Calculated properties

[DFT (LDA)] Sn2CSi (R3m): volume per atom = 18.6 Å³ per atom
[rVV10] RhScBr6 (C2): volume per atom = 28.2 Å³ per atom
[DFT (PBEsol)] Cd₂Si₂PSb₃ (C2): volume per atom = 27.2 Å³ per atom
[r2SCAN+SOC] In₄ZnN₄S (R3m), +2% biaxial strain in the (0001) plane: volume per atom = 16.7 Å³ per atom
[DFT (r2SCAN)] Zr₂CN (Pmma): volume per atom = 12.5 Å³ per atom
[rigid-ion Morse (force field)] CoSr₂O₃ (Immm) (remark: doubtful: it relaxed to a cell whose proportions differ from the given one's by over 8%): volume per atom = 15.1 Å³ per atom
[PBEsol+D3(BJ)] Al₄PN₂Sb (P4̄m2): volume per atom = 15.7 Å³ per atom
[DFT (PBEsol)] Ga3Al2As4Sb (Imm2): volume per atom = 23.9 Å³ per atom
[DFT (LDA)] Heusler SnFe₂Ti (Fm3̄m): volume per atom = 12.9 Å³ per atom; vs experiment: volume 13.96 Å³/atom (diffraction)
[r2SCAN+D3(BJ)-ATM] chalcopyrite CuGaSe2 (I-42d), +1.6% uniaxial strain along [100]: volume per atom = 21.6 Å³ per atom; vs experiment: unstrained CuGaSe2 (I-42d): volume 21.76 Å³/atom (293 K, diffraction)
[HISS] Sn7Si5C2 (R3m): volume per atom = 22.9 Å³ per atom
[DFT (PBEsol)] MgHgS₂ (P3m1): volume per atom = 24.0 Å³ per atom
[hybrid DFT (HSE06)] corundum-type V2O3 (R-3c), +1.6% uniaxial strain along [0001]: volume per atom = 10.2 Å³ per atom; vs experiment: unstrained V2O3 (R-3c): volume 9.86 Å³/atom (diffraction)
[DFT (r2SCAN)] Ga₃InBP₅ (R3m): volume per atom = 19.6 Å³ per atom
[WC] orthorhombic NbKO₃, -1.2% biaxial strain in the (001) plane: volume per atom = 12.7 Å³ per atom; vs experiment: unstrained NbKO3 (Amm2): volume 12.94 Å³/atom (diffraction)
[hybrid DFT (HSE06)] Zr6RhSn (Pm-3): volume per atom = 21.0 Å³ per atom
[PET-OMat-S (machine-learned potential)] Ir₅Ta (P2/m): volume per atom = 15.0 Å³ per atom
[GAM] Pt₃V (Pm3̄m), +1.5% uniaxial strain along [001]: volume per atom = 15.3 Å³ per atom; vs experiment: unstrained Pt3V (Pm-3m): volume 14.49 Å³/atom (diffraction)
[r2SCAN+rVV10] ReWSSe₃ (Pmn2₁): volume per atom = 19.9 Å³ per atom
[DFT (PBEsol)] ZnMg₃Te₄ (P4̄3m): volume per atom = 32.0 Å³ per atom
[SevenNet-l3i5 (machine-learned potential)] Ni₂Mo₃Ta (Fmm2): volume per atom = 14.5 Å³ per atom
[WC] AgF₃ (P6₃22): volume per atom = 13.7 Å³ per atom
[DFT (PBEsol)] HgAcO₆I (P312), +1% biaxial strain in the (10-10) plane: volume per atom = 15.7 Å³ per atom
[DFT (PBEsol)] Pd₅ZrAs (P4/mmm): volume per atom = 16.0 Å³ per atom
[SCAN] Au₂MgSrGe₂ (P3̄m1): volume per atom = 20.6 Å³ per atom
[SOGGA] AlAgKF₆ (C2): volume per atom = 15.8 Å³ per atom
[hybrid DFT (HSE06)] Ge₅Si₂C (P3m1), -1.5% uniaxial strain along [11-20]: volume per atom = 19.1 Å³ per atom
[hybrid DFT (HSE06)] ScCu₃S₄ (Cmmm): volume per atom = 15.9 Å³ per atom
[PET-OMAD-S (machine-learned potential)] Au2ZnSiS4 (I-42m): volume per atom = 20.0 Å³ per atom
[DFT (PBEsol)] Sr2PbO4 (I4/mmm): volume per atom = 16.1 Å³ per atom; vs experiment: Sr2PbO4 (Pbam): volume 15.47 Å³/atom (diffraction)
[HISS] AuPd₃ (I4/mmm), at 4 GPa (remark: doubtful: it relaxed to a cell whose proportions differ from the given one's by over 8%): volume per atom = 15.2 Å³ per atom
[hybrid DFT (HSE06)] La2Pd2GeAs (P-6m2), at 4 GPa: volume per atom = 21.8 Å³ per atom